DFT results

formula & symmetry & system & lab value & functional & remark & volume per atom [Å³ per atom] \\
\hline
tetragonal Ni$_{2}$CuAuSn$_{8}$ & No. 139 & - & - & HSE06 & - & 21.9 \\
FeNi2Cu & P4/mmm & - & - & r2SCAN & - & 11.1 \\
trigonal WNbMo$_{4}$ & No. 164 & - & - & HSEsol & - & 15.6 \\
tetragonal CuInGa$_{4}$Se$_{8}$ & No. 111 & - & - & r2SCAN & - & 24.7 \\
rhombohedral Mg$_{2}$Pd$_{3}$Si & No. 166 & - & - & r2SCAN & - & 16.0 \\
rhombohedral TaIrRuAl & No. 160 & - & - & r2SCAN & - & 14.8 \\
tetragonal V$_{8}$Pd & No. 139 & at 1.5 GPa & - & r2SCAN & - & 13.3 \\
rhombohedral Au$_{2}$In$_{2}$SnSb & No. 160 & - & - & LDA & - & 24.1 \\
hexagonal GaBNAs & No. 187 & -1% biaxial strain in the (0001) plane & - & rev-vdW-DF2 & - & 16.0 \\
orthorhombic NbMo$_{2}$Cu & No. 40 & - & - & HSE06 & - & 15.1 \\
Tl2WO4 & I-42m & - & - & HSE12 & - & 27.8 \\
Zn3HgS4 & Cmmm & - & - & r2SCAN & - & 17.7 \\
Ta2Se & P4/nmm & - & volume = 18.67 Å³/atom (diffraction) & r2SCAN+D3(BJ) & - & 18.7 \\
tetragonal Pd$_{2}$PtSn & No. 123 & - & - & r2SCAN & - & 16.1 \\
monoclinic RuGe$_{2}$ & No. 12 & -1% uniaxial strain along [100] & - & LDA & - & 15.2 \\
tetragonal BeSe & No. 136 & +2% uniaxial strain along [001] & - & PET-MAD-S 1.6 (machine-learned potential) & - & 18.2 \\
hexagonal Ta$_{2}$GaB & No. 194 & - & - & PBEsol & - & 14.6 \\
tetragonal ordered CdS$_{0.5}$Te$_{0.5}$ & No. 115 & +2.4% uniaxial strain along [100] & - & PET-MAD-S 1.6 (machine-learned potential) & - & 30.2 \\
tetragonal PdCuSn$_{4}$ & No. 123 & - & - & r2SCAN & - & 22.4 \\
orthorhombic B$_{3}$P$_{2}$Sb & No. 44 & - & - & PBEsol & - & 13.3 \\
Heusler TiCo$_{2}$Ga & - & +4.5% biaxial strain in the (001) plane & unstrained TiCo2Ga (Fm-3m): volume = 12.50 Å³/atom (diffraction) & r2SCAN & - & 12.7 \\
tetragonal Zn$_{3}$WN$_{4}$ & No. 121 & -3% biaxial strain in the (100) plane & - & PET-OMat-S (machine-learned potential) & - & 12.2 \\
tetragonal PtRhB$_{2}$ & No. 119 & at 3 GPa & - & OFR2 & - & 13.2 \\
Ga2PN & P4/mmm & -1.2% biaxial strain in the (001) plane & - & HSE06 & - & 13.0 \\
MnIrRhSn & Pmmm & - & - & MS-B86bl & not the ground state & 15.3 \\
TaCuSi2 & P4/nmm & - & - & r2SCAN & - & 13.9 \\
GaAlN2 & P4/mmm & - & - & optB88-vdW & - & 9.3 \\
cubic Mg$_{6}$Ga$_{2}$N & No. 225 & - & - & HSE06 & - & 17.8 \\
trigonal TiVBr$_{6}$ & No. 162 & - & - & optPBE-vdW & - & 29.7 \\
tetragonal In$_{2}$GaP$_{2}$As & No. 119 & -1.5% biaxial strain in the (001) plane & - & BEEF-vdW & - & 25.4 \\
trigonal Ga$_{2}$Al$_{2}$N$_{3}$As & No. 156 & +1% biaxial strain in the (0001) plane & - & rMS-RPBEl & - & 13.6 \\
tetragonal ordered BeSe$_{0.5}$Te$_{0.5}$ & No. 122 & +2.25% biaxial strain in the (100) plane & - & GFN1-xTB (tight binding) & - & 19.7 \\